Simulation summary

With HSE06, we obtain for substitutional gold on the lutetium site in lutetium orthovanadate (space group C2/c) (1 of 4 replaced) a theoretical largest spacing between adjacent energy levels near the Fermi level of 2.629 eV and a theoretical E_gap (HOMO-LUMO) of 2.629 eV. Measurements on undoped LuVO4 (I41/amd) find a band gap of 3.76 eV (optical absorption).